First-principles data

- NbCuO3 [P-1]: r2SCAN+D3(BJ)-ATM theoretical smallest direct gap 1.535 eV [measured: NbCuO3 (C2/m): smallest direct gap 2.09 eV (powder, diffuse reflectance)]